| formula | symmetry | case | experimental value | functional | remark | result |
|---|---|---|---|---|---|---|
| TaNb2VO10 | P-4 | -3.6% biaxial strain in the (001) plane | - | DFT (PBEsol) | doubtful | average electron effective mass 1.26 mₑ |
| PbCdS2 | #156 | - | - | DFT (PBEsol) | - | density 7.066 g/cm3; mean distance to the closest neighbouring atom 2.791 angstrom; a 3.994 angstrom; unit-cell parameter c 19.58 angstrom; mean distance between the cadmium site and the 6 closest atoms 2.734 angstrom |
| Cs2CdSnCl6 | #123 | - | - | PET-OMAD-S (machine-learned potential) | - | arithmetic mean of the Voigt and Reuss shear moduli 12.78 GPa; aggregate Young's modulus Y (VRH) 33.21 GPa; C11 58.25 GPa; C12 10.39 GPa; C13 12.88 GPa; C33 60.00 GPa |
| PdMg2 | #225 | - | - | DFT (PBE) | - | density 4.075 g/cm3; mean distance to the closest neighbouring atom 2.737 angstrom; a 6.322 angstrom; mean distance between the magnesium site and the 4 closest atoms 2.737 angstrom |
| BaCrAlO4 | C2 | - | - | PBE+U | - | E_form -2.87 eV atom⁻¹ |
| ordered InSe0.5S0.5 | - | ultrathin sheet | - | DFT (PBE) | without LO-TO splitting | highest optical phonon frequency at Γ 263 cm-1 |
| TaSTe | #160 | - | - | revPBE | - | electronic density of states near the Fermi level (within about 0.2 eV) 0.955 states/eV per atom; average electron speed at the Fermi level 2.202 10⁵ m/s |
| ordered Ta0.5Nb0.5C | #187 | - | - | r2SCAN meta-GGA | - | electronic density of states near the Fermi level (within about 0.4 eV) 0.419 states/eV per atom |
| L12 AuCu3 | - | - | volume = 13.08 Å³/atom (diffraction) | PBE+D3 | - | mean atomic volume 12.8 Å³/atom |
| Cu2ZnSiO4 | P-3m1 | - | - | DFT (PBEsol) | doubtful: it includes the strain energy of another functional's geometry | E_form -1.06 eV atom⁻¹ |
| CuAl2-type Zr2Ni | - | biaxially strained by +3% in the (100) plane | - | CHGNet 0.3.0 (machine-learned potential) | - | strain energy per atom 4.597 meV atom⁻¹; direction-averaged in-plane stress σip (positive for tension) 1.404 GPa |
| ZnGe2O5 | #2 | - | - | r2SCAN meta-GGA | - | mean atomic volume 10.4 Å³/atom |
| Sn3GeO8 | Pmmm | +0.75% shear strain between [001] and [010] | - | rigid-ion Morse (force field) | - | strain energy per atom 0.138 meV atom⁻¹; shearing stress 0.514 GPa |
| InGa2N3 | #119 | [001] axis strained uniaxially by -1% | - | GFN1-xTB (tight binding) | - | wavenumber of the lowest-lying optical phonon at the Brillouin zone centre (negative if imaginary) 89.00 cm-1 |
| SnGe3Se4 | Pm | -3.6% uniaxial strain along [010], other dimensions held | - | HSE06 hybrid DFT | - | calculated electronic band gap 0.62 eV |
| WSe3 | P4/ncc | - | - | GFN1-xTB (tight binding) | doubtful: it relaxed to a cell whose proportions differ from the given one's by over 8% | hole effective mass (harmonic mean over directions) 1.040 mₑ |
| AlB3N4 | #25 | under 3 GPa pressure | - | rev-vdW-DF2 | - | mean atomic volume 9.1 Å³/atom |
| Sc2AlGa3N6 | #10 | - | - | PET-OMat-S (machine-learned potential) | - | bulk modulus 192 GPa |
| AlGaO3 | #155 | - | - | DFT-LDA | - | E_form -2.86 eV atom⁻¹ |
| ordered InGa0.5Al0.5S3 | #146 | - | - | SevenNet-l3i5 (machine-learned potential) | - | arithmetic mean of the Voigt and Reuss shear moduli 24.83 GPa; aggregate Young's modulus Y (VRH) 67.60 GPa; C11 130.1 GPa; C12 72.64 GPa; C13 49.66 GPa; C33 128.0 GPa |
| In2AlSb3 | C222 | - | - | PET-OMat-S (machine-learned potential) | - | E − E(I-4m2 ordering) -1.687 meV atom⁻¹ |
| FeNiB2 | #74 | biaxially strained by +1.5% in the (001) plane | - | DFT-LDA | - | electronic density of states near the Fermi level (within about 0.2 eV) 0.507 states/eV per atom; DOS spin polarization near EF -36.87 %; max. atomic spin moment ms 0.696 μB |
| ZrSSe | - | ultrathin sheet, under an in-plane biaxial strain of -1.6% | - | HSE06@PBE | - | E_vac − E_CBM 4.77 eV |
| CaMnFeP2 | #119 | biaxially strained by +2% in the (001) plane | - | DFT (PBE) | - | electronic density of states near the Fermi level (within about 0.2 eV) 0.813 states/eV per atom; strain energy per atom 9.655 meV atom⁻¹; direction-averaged in-plane stress σip (positive for tension) 5.305 GPa |